First-principles data

## B27 TiSi, +3% axial strain along [010] at fixed cross-section
PBE results
remark: doubtful
electronic density of states near the Fermi level (within about 0.2 eV): 0.316 states/eV per atom

## BaRh2P2 in I4/mmm
MS2 results
electronic density of states near the Fermi level (within about 0.2 eV): 0.530 states/eV per atom

## SrMg intermetallic in Pm-3m, at 2 GPa
WC results
electronic density of states near the Fermi level (within about 0.2 eV): 0.835 states/eV per atom
avg. Fermi velocity vF: 4.674 10⁵ m/s

## tantalum molybdenum carbide TaMoC2 in P4/mmm
PBEsol results
electronic density of states near the Fermi level (within about 0.2 eV): 0.445 states/eV per atom
avg. Fermi velocity vF: 7.100 10⁵ m/s
G_Hill: 200.3 GPa
isotropic Young's modulus in the Voigt–Reuss–Hill (VRH) scheme: 504.7 GPa
C11: 606.5 GPa
C12: 287.3 GPa

## rock-salt TiN in Fm-3m
optB88-vdW results
electronic density of states near the Fermi level (within about 0.2 eV): 0.431 states/eV per atom
avg. Fermi velocity vF: 6.930 10⁵ m/s

## C15 Co2Nb, +3% isotropic strain within the (001) plane
PBE results
electronic density of states near the Fermi level (within about 0.2 eV): 1.647 states/eV per atom
spin polarization near EF: -10.73 %
largest atomic spin magnetic moment: 0.329 μ_B
average in-plane stress (tensile positive): 9.541 GPa

## strontium hafnium niobium oxide Sr2HfNbO6 in P4/mmm
PBEsol results
electronic density of states near the Fermi level (within about 0.2 eV): 0.225 states/eV per atom

## manganese iron boride MnFeB2 in Pmc21
PBEsol results
electronic density of states near the Fermi level (within about 0.2 eV): 0.497 states/eV per atom
spin polarization near EF: -59.81 %
largest atomic spin magnetic moment: 1.690 μ_B

## HfNi2 in Fd-3m, on the lattice of HfW2
PBEsol results
remark: doubtful
electronic density of states near the Fermi level (within about 0.2 eV): 0.726 states/eV per atom

## W3GeSi5 in Fmm2, at 10 GPa
PBEsol results
remark: doubtful
electronic density of states near the Fermi level (within about 0.2 eV): 0.086 states/eV per atom

## Fe6CoNi in Amm2, +1% biaxial strain in the (001) plane
revPBE results
electronic density of states near the Fermi level (within about 0.2 eV): 0.925 states/eV per atom
spin polarization near EF: -41.59 %
largest atomic spin magnetic moment: 2.607 μ_B

## titanium tantalum nitride TiTaN2 in P3m1, +2.4% isotropic strain within the (0001) plane
PBEsol results
electronic density of states near the Fermi level (within about 0.2 eV): 0.642 states/eV per atom
avg. Fermi velocity vF: 3.024 10⁵ m/s
energy difference ΔE with respect to the unstrained lattice: 10.16 meV per atom
average in-plane stress (tensile positive): 5.856 GPa

## Ge3S5Te, 2D slab
PBE results
electronic density of states near the Fermi level (within about 0.2 eV): 0.202 states/eV per atom

## L1₁-ordered CuPt
LDA results
electronic density of states near the Fermi level (within about 0.2 eV): 0.395 states/eV per atom
avg. Fermi velocity vF: 7.864 10⁵ m/s

## W2MoN3 in Amm2, +1% biaxial strain in the (001) plane
PBEsol results
electronic density of states near the Fermi level (within about 0.2 eV): 0.521 states/eV per atom
energy difference ΔE with respect to the unstrained lattice: 4.899 meV per atom
average in-plane stress (tensile positive): 7.933 GPa

## lead tin selenide PbSnSe3, 2D slab
r²SCAN+rVV10 results
electronic density of states near the Fermi level (within about 0.2 eV): 0.338 states/eV per atom

## vanadium nickel telluride VNi3Te8, 2D slab
PBEsol results
remark: not the ground state
electronic density of states near the Fermi level (within about 0.2 eV): 0.680 states/eV per atom
spin polarization near EF: 14.34 %
largest atomic spin magnetic moment: 0.796 μ_B

## A15 Nb3Si
r²SCAN+rVV10 results
electronic density of states near the Fermi level (within about 0.2 eV): 1.230 states/eV per atom

## Fe2CoPtB4 in Pm
WC results
electronic density of states near the Fermi level (within about 0.2 eV): 0.514 states/eV per atom
spin polarization near EF: -48.04 %
largest atomic spin magnetic moment: 1.037 μ_B

## calcium manganese phosphide CaMn2P2 in P-3m1, constrained to the SrMn2P2 lattice
WC results
electronic density of states near the Fermi level (within about 0.2 eV): 0.673 states/eV per atom
spin polarization near EF: 19.59 %
largest atomic spin magnetic moment: 1.830 μ_B
experimental value: CaMn2P2 (P-3m1): ordered moment 4.2 μB (for Mn, give or take 0.5, at a low temperature, by neutron diffraction, on a single crystal)

## strontium niobium carbide SrNb2C2 in P2/m
TPSS results
electronic density of states near the Fermi level (within about 0.2 eV): 0.529 states/eV per atom

## hafnium vanadium titanium nitride HfVTiN3 in P3m1
SCAN results
electronic density of states near the Fermi level (within about 0.2 eV): 0.464 states/eV per atom

## MgCu6Zn intermetallic in P4/mmm
LDA (VWN) results
electronic density of states near the Fermi level (within about 0.2 eV): 0.290 states/eV per atom

## titanium molybdenum nitride TiMo3N4 in P-6m2, +1.5% isotropic strain within the (0001) plane
r2SCAN results
electronic density of states near the Fermi level (within about 0.2 eV): 0.465 states/eV per atom